Computed values

## trigonal Pt1 S3 Se1 Ti1 [P3m1]
PBEsol results
magnetic moment: 0.1 Bohr magnetons per atom

## trigonal Ni2 Pt3 Ru1 [P3m1], lattice parameters set to RuCo₃Ni₂ values
LAK results
magnetic moment: 0.4 Bohr magnetons per atom

## tetragonal Ge2 Mn2 Y1 [I4/mmm]
BEEF-vdW results
magnetic moment: 0.8 Bohr magnetons per atom

## MnVCo6Si4 [C2/m]
PBEsol results
magnetic moment: 0.8 Bohr magnetons per atom

## trigonal Ni2 Pt7 [P3̄1m]
HSE06 results
magnetic moment: 0.5 Bohr magnetons per atom

## TbY2AuZn2 [P-3m1]
HSE06 results
magnetic moment: 1.1 Bohr magnetons per atom

## cubic Mn₂FeGa, -3% biaxial strain in (001), no Poisson relaxation
HSE06 results
magnetic moment: 2.8 Bohr magnetons per atom
lab value: unstrained Mn2FeGa (tetragonal Heusler (D0_22-type), I4/mmm): saturation moment per atom = 0.1775 μB (5 K, magnetometry)

## trigonal Ba1 Ce2 Se3 [P3̄m1]
r2SCAN results
magnetic moment: 0.4 Bohr magnetons per atom

## trigonal F6 Mn2 Sr1 [P3̄1m]
LDA+U results
magnetic moment: 1.1 Bohr magnetons per atom

## monoclinic Gd1 O4 Sr1 [Cm], lattice parameters set to SrLaO₄ values
PBEsol+SOC results
remark: doubtful: the cells may be in different spin or electronic states, so their differences needn't come from the stated change
magnetic moment: 1.0 Bohr magnetons per atom

## MnRhPtZn [F-43m]
PBEsol results
magnetic moment: 1.0 Bohr magnetons per atom

## tetragonal Al2 Co3 Fe1 [P4/mmm]
BLYP results
magnetic moment: 0.9 Bohr magnetons per atom

## CoPb2I6 [C2/m]
r2SCAN results
magnetic moment: 0.3 Bohr magnetons per atom

## YCrF6 [R-3], -1.5% biaxial strain in the (0001) plane
HLE17 results
magnetic moment: 0.4 Bohr magnetons per atom

## V2AgPd5 [I4/mmm]
r2SCAN results
remark: not the ground state
magnetic moment: 0.5 Bohr magnetons per atom

## cubic Co1 Fe1 Nb1 Si1 [F4̄3m]
BEEF-vdW results
magnetic moment: 0.5 Bohr magnetons per atom

## trigonal Hf2 Se4 Te2 V1 [P3m1], lattice parameters set to Hf₂SnSe₄Te₂ values
optB88-vdW results
magnetic moment: 0.1 Bohr magnetons per atom

## monoclinic Co1 Cr1 Cu2 O4 [C2/m], (001) biaxial strain, ε = +2.4%
HSE06 results
magnetic moment: 0.0 Bohr magnetons per atom

## cubic Ba1 Cr1 O6 Sr1 Ta1 [F4̄3m], under 2 GPa
PBEsol+U results
remark: not the ground state
magnetic moment: 0.3 Bohr magnetons per atom

## monoclinic Co1 Fe4 [C2/m]
MS-B86bl results
magnetic moment: 1.2 Bohr magnetons per atom

## rhombohedral Ga3 Mn1 Ni4 [R3̄m]
r2SCAN results
magnetic moment: 0.6 Bohr magnetons per atom

## cubic Ga1 Pt2 V1 [Fm3̄m], lattice parameters set to VNi₂Ga values
PBEsol results
magnetic moment: 0.3 Bohr magnetons per atom

## cubic Ni1 Pt7 [Fm3̄m]
rMS-RPBEl results
remark: doubtful
magnetic moment: 0.3 Bohr magnetons per atom

## orthorhombic Co2 Ga3 Hg1 Ni2 [Fmmm]
rev-vdW-DF2 results
magnetic moment: 0.2 Bohr magnetons per atom